According to LMBJ, tetragonal lithium aluminum selenide (space group P-4m2) has an electron effective mass m* of 0.29 m_e.
According to PBEsol0, InAl2As2Bi (space group P3m1) (on the lattice of InAl2As2Sb) has a computed lowest direct band-gap energy E_dir of 0.993 eV.
At the r2SCAN level, moncheite (platinum ditelluride) (+1.5% [1-100]/[11-20] shear strain) shows a wavenumber of the lowest-lying optical phonon at the Brillouin zone centre (negative if imaginary) of 108.6 cm^-1.
At the TM level, orthorhombic TaWV2S8 (space group Pmm2) shows a net spin moment of 0.15 Bohr magnetons per atom.
According to PBEsol, tetragonal NbVCl6 (space group I4/mmm) (remark: not the ground state) has a volumetric mass density of 2.741 g cm⁻³, a ⟨d_NN⟩ of 2.370 angstrom, a lattice constant a of 6.740 angstrom, a unit cell dimension c of 9.510 angstrom and a mean bond length between the Cl site and its 2 nearest neighbours of 2.381 angstrom.
According to PBEsol, tetragonal RuTiAl (space group I4mm) (remark: without LO-TO splitting) has a highest Γ-point phonon frequency of 387 cm^-1.
At the r2SCAN level, tetragonal Sn2PbSi5 (space group P-42m) (-2.25% axial strain along [001] at fixed cross-section) shows a ⟨d_NN⟩ of 2.467 angstrom, a minimum first-shell distance around Sn of 2.576 angstrom and a longest Sn bond length in the first coordination shell of 2.576 angstrom.
At the SOGGA level, hexagonal Ta4GaGeC2 (space group P-6m2) shows a formation enthalpy of -0.58 eV atom⁻¹.
According to HSE06, cubic V3Fe (space group Pm-3n) (-2.25% biaxial (001) strain at constant perpendicular cell length) (remark: without LO-TO splitting) has a highest Γ-point phonon frequency of 398 cm^-1.
At the PET-MAD-S 1.6 (machine-learned potential) level, tetragonal SnGe3Se8 (space group P-4) shows a wavenumber of the lowest-lying optical phonon at the Brillouin zone centre (negative if imaginary) of 41.84 cm^-1, a mean phonon thermal conductivity κ_ph at a temperature of 300 K of 2.406 W/m-K, a phonon thermal conductivity perpendicular to the c-axis at 300 K of 2.191 W/m-K, a c-axis κ_lat at 300 K of 2.835 W/m-K and a lattice thermal conductivity (κ_xx + κ_yy + κ_zz)/3 at 300 K with one isotope per element of 2.456 W/m-K.
At the HSE06 level, trigonal InAl2AsSb2 (space group P3m1) (in the InGa2AsSb2 lattice) shows a wavenumber of the lowest-lying optical phonon at the Brillouin zone centre (negative if imaginary) of 41.05 cm^-1.
According to HSE06, cubic MgRuTe (space group F-43m) has an average DOS within approximately ±0.2 eV of the Fermi level of 0.744 states/eV per atom and an average Fermi velocity of 5.656 10⁵ m/s.
According to WC, cubic Ca3InO (space group Pm-3m) has an average DOS within approximately ±0.2 eV of the Fermi level of 0.704 states/eV per atom.
According to LDA, orthorhombic YCoAl2 (space group Cmcm) has an average DOS within approximately ±0.2 eV of the Fermi level of 0.781 states/eV per atom.
According to r2SCAN, LiO8 (space group C2) (remark: doubtful) has a ⟨d_NN⟩ of 1.318 angstrom, a minimum first-shell distance around O of 1.206 angstrom and a longest O bond length in the first coordination shell of 1.233 angstrom.
According to optB88-vdW, B1 hafnium nitride (uniaxially strained by +0.8% along [111]) has a volume per atom of 11.6 A^3/atom. Measurements on unstrained HfN (Fm-3m) find a volume of 11.53 Å³/atom (diffraction).